When Mg3Sn2O5 (I4/mmm) is calculated with TPSS, the CBM effective mass is 0.29 m₀.

When cadmium monosulfide (P63/mmc) is calculated with WC, the computed energy band gap is 0.6 eV. Experimentally, CdS (phase not stated) has a band gap of 2.4 eV (bulk macrocrystals).

We ran PBEsol on ordered Zn1.5Cd1.5Sb2 (P-42m) (pressure: 6 GPa) and found that its cell volume per atom is 25 A^3/atom.

We ran HSEsol on tetragonal perovskite barium metatitanate (+2.4% [110] uniaxial strain, lateral dimensions fixed) and found that its computed energy band gap is 3.1 eV. When BaTiO3 (P4mm) is measured, the band gap is 3.3 eV (n-type).

When SnCdTe2 (P-6m2) is calculated with PBE+D3(BJ), the ρ_calc is 5.419 g cm⁻³, the average distance from each atom to its closest neighbor is 2.873 Å, the a is 4.479 Å, the c lattice constant is 17.15 Å and the average distance from the Cd site to its 3 nearest neighbors is 2.742 Å.

We ran PBE on an ultrathin sheet of HfSnSe4 (uniaxial Δa/a_0 = +2% at fixed transverse dimensions, with a the shortest lattice vector) and found that its DOS within ~0.2 eV of E_F is 0.205 states/eV per atom and its uniaxial stress (tension positive) is 0.985 N/m.

When a sheet of MoO3 is calculated with GLLB-SC, the CBM effective mass is 0.73 m₀.

We ran r2SCAN on InGaAlP3 (P3m1) (ε_biax = +2% in the (0001) plane) and found that its cell volume per atom is 23 A^3/atom.

When Co3PtSi4 (R3) is calculated with GFN1-xTB (tight binding), the cell volume per atom is 13 A^3/atom.

We ran PBE0 on ZrPtS4 (P2/m) and found that its computed energy band gap is 1.9 eV.

We ran PBEsol+D3(BJ) on SrCd2Sb2 (P-3m1) and found that its DOS within ~0.2 eV of E_F is 0.024 states/eV per atom.

When Au3Sn (Pm-3m) is calculated with PBEsol (remark: without LO-TO splitting), the highest optical phonon frequency at Γ is 126 cm^-1.

When Ta4SnSe10 (R3m) is calculated with LDA (remark: doubtful: it includes the strain energy of another functional's geometry), the ΔE_f is -0.6 eV per atom.

We ran PBEsol on lithium ditungstate (P-1) (ε_biax = +1% in the (001) plane) (remark: doubtful: two programs disagree under PBEsol) and found that its reciprocal of the direction-averaged inverse hole effective mass is 5.181 m₀.

When MgCd2S3 (P63mc) (+2% (10-10) biaxial strain, out-of-plane dimension fixed) is calculated with PET-MAD-S 1.6 (machine-learned potential), the E(ε) − E(0) is 7.800 meV/atom and the ⟨σ_∥⟩ (tension positive) is 2.470 GPa.

When CuNb (Pm-3m) is calculated with PBEsol (remark: without LO-TO splitting), the highest optical phonon frequency at Γ is 159 cm^-1.

We ran PBE on La2ScTiO6 (P4/mmm) (remark: doubtful) and found that its maximum local spin moment is 0.285 Bohr magnetons.

When ordered Hf0.5Zr0.5SiO4 (I-4m2) (pressure: 3 GPa) is calculated with PBEsol, the change in cell volume is -1.299 %.

We ran PBEsol on Si8C3Ge5 (Cm) (+2.4% biaxial strain in the (001) plane) (remark: doubtful) and found that its E(ε) − E(0) is 7.941 meV/atom.

We ran PBEsol on PdNiGe2 (Pmn21) (ε_biax = +0.75% in the (001) plane) and found that its DOS within ~0.2 eV of E_F is 0.269 states/eV per atom, its E(ε) − E(0) is 1.067 meV/atom and its ⟨σ_∥⟩ (tension positive) is 1.590 GPa.

We ran PBE on NbP (I41md) and found that its cell volume per atom is 16 A^3/atom.

We ran MACE-MPA-0+D3(BJ) (machine-learned potential) on tetragonal CsAuI3 (ε_biax = +1.2% in the (100) plane) and found that its cell volume per atom is 42 A^3/atom. When unstrained CsAuI3 (I4/mmm) is measured, the volume is 41.49 Å³/atom (297 K, diffraction).

We ran r2SCAN on γ-trisilicon tetranitride (ε_biax = -1.5% in the (001) plane) and found that its computed direct gap E_g,dir is 3.968 eV. Experiment gives unstrained Si3N4 (γ, spinel, Fd-3m) a band gap of 5.05 eV (direct).

When TiPt3SSe7 (P3m1) is calculated with LDA, the magnetization M is 0.0 μB per atom.